GGA-PBEsol gives CrAu2 [Pnma] (at 6 GPa) a net magnetic moment μ of 0.00 μB per atom.

GGA-PBEsol predicts that the zirconium aluminum nitride Zr3AlN [Cmcm] (biaxial ε_∥ = +1.6%, (010) plane) has a D(E) averaged from about 0.2 eV below to about 0.2 eV above E_F of 0.607 states/eV per atom, an elastic strain energy of 7.011 meV/atom and an average in-plane normal stress (+ tensile, − compressive) of 4.249 GPa.

PBEsol+D3(BJ) predicts that Al2CuLiSe2S2 [C2] has a computed min. direct gap of 1.996 eV.

vdW-DF-C09 gives BiAlO3 [R3c] (on the lattice of BiFeO3) an effective mass of electrons of 0.43 mₑ.

HSE predicts that ZnCu2Br2I2 [P1] has a cell volume per atom of 29.5 A^3/atom.

PET-OMat-S (machine-learned potential) predicts that intermetallic Co3Zn2Ga [P-3m1] has a formation energy of -0.11 eV/atom.

SevenNet-l3i5 (machine-learned potential) predicts that the tantalum oxide Ta3O8 [Pmma] (+0.75% uniaxial strain parallel to [010]) has an elastic strain energy of 1.239 meV/atom and a uniaxial tensile stress (negative in compression) of 3.816 GPa.

GGA-PBEsol predicts that intermetallic Ti4PtAl5 [P4/mmm] has a D(E) averaged from about 0.2 eV below to about 0.2 eV above E_F of 0.734 states/eV per atom.

LAK gives Ta3Sn [Pm-3n] (at 6 GPa) a D(E) averaged from about 0.2 eV below to about 0.2 eV above E_F of 0.982 states/eV per atom.

LDA gives antiperovskite SnBa3O [Pm-3m] a formation energy of -1.64 eV/atom.

GGA-PBEsol gives the lead mercury telluride PbHgTe2 [C2] a formation energy of -0.18 eV/atom.

MACE-MPA-0 (machine-learned potential) predicts that the calcium magnesium antimonide CaMgSb [I4/mmm] has a formation energy of -0.70 eV/atom.

r²SCAN predicts that the hafnium zirconium nitride Hf3Zr2N4 [C2/m] (biaxial ε_∥ = -1.2%, (001) plane) has a cell volume per atom of 12.8 A^3/atom.

PET-MAD-S 1.6+D3(BJ) (machine-learned potential) gives the francium tin hydride Fr2SnH6 [P-3m1] a formation energy of -0.05 eV/atom.

HSE predicts that the barium molybdenum oxide Ba3MoO6 [C2/m] has a formation energy of -2.63 eV/atom.

r²SCAN gives Ti2NbTe4 [C2/m] a formation energy of -0.71 eV/atom.

GGA-PBEsol gives La4RhAu2In [R-3m] (at 1.5 GPa) a cell volume per atom of 25.1 A^3/atom.

GGA-PBEsol predicts that intermetallic Ag8Ni [I4/mmm] (biaxial ε_∥ = -1.5%, (001) plane) has a cell volume per atom of 15.8 A^3/atom.

Measurements on C18H10Cl2O2S2 (P-1) find an optical gap of 2.08 eV (295 K, optical spectroscopy). DD-r²SCANH predicts that C18H10Cl2O2S2 [P-1] has a computed energy band gap of 2.91 eV.

optB88-vdW predicts that SnSSe [I2_12_12_1] (remark: doubtful: it relaxed to a cell whose proportions differ from the given one's by over 8%) has a formation energy of -0.33 eV/atom.

r²SCAN-L gives the plutonium germanide PuGe3 [P4/mmm] a D(E) averaged from about 0.4 eV below to about 0.4 eV above E_F of 1.027 states/eV per atom and a maximum site-projected spin moment of 4.911 Bohr magnetons.

GGA-PBEsol gives intermetallic BaRhRuSn2 [P4/nmm] (remark: doubtful: the k-mesh, or the interpolation on it, may be too coarse) a D(E) averaged from about 0.2 eV below to about 0.2 eV above E_F of 0.698 states/eV per atom.

HSE gives Ag2RuO2F4 [C2/m] a computed energy band gap of 1.97 eV.

MACE-MPA-0 (machine-learned potential) gives intermetallic YRu3AlSn [P6_3/mmc] (+3.6% equibiaxial strain in (0001), other strain components zero) an elastic strain energy of 37.28 meV/atom and an average in-plane normal stress (+ tensile, − compressive) of 8.110 GPa.

r²SCAN gives the zirconium telluride Zr2Te [Cmcm] a D(E) averaged from about 0.2 eV below to about 0.2 eV above E_F of 0.568 states/eV per atom.

PET-OMAD-S (machine-learned potential) predicts that Hf4Cu3 [I4/mmm] has a lowest zone-centre optic mode frequency (negative when imaginary) of 52.93 cm^-1.

HSE gives the lanthanum nickel zinc antimonide La2Ni3ZnSb4 [P-4m2] (+0.5% uniaxial strain parallel to [110]) (remark: doubtful: the average over energy may be far from the value at the Fermi level itself, and can even change the other way) a D(E) averaged from about 0.2 eV below to about 0.2 eV above E_F of 0.265 states/eV per atom.

LDA predicts that C2H6IBi [Pbca] (remark: doubtful: it includes the strain energy of another functional's geometry) has a formation energy of -0.18 eV/atom.

LDA predicts that Cd3HgS4 [Amm2] (-1.5% biaxial strain in the (010) plane) has a directionally averaged hole effective mass (harmonic mean) of 0.289 mₑ, an elastic strain energy of 2.921 meV/atom and an average in-plane normal stress (+ tensile, − compressive) of -1.264 GPa.

r²SCAN predicts that intermetallic ZrRh4Ga3 [R-3m] (+2% equibiaxial strain in (0001), other strain components zero) (remark: doubtful) has an elastic strain energy of 14.80 meV/atom.

r²SCAN predicts that the zirconium indium nitride Zr3InN2 [P6_3/mmc] (under an applied pressure of 8 GPa) has a D(E) averaged from about 0.4 eV below to about 0.4 eV above E_F of 0.449 states/eV per atom.

PET-OMat-S (machine-learned potential) gives intermetallic MoCu2Al [P4/mmm] a bulk modulus K of 164 GPa.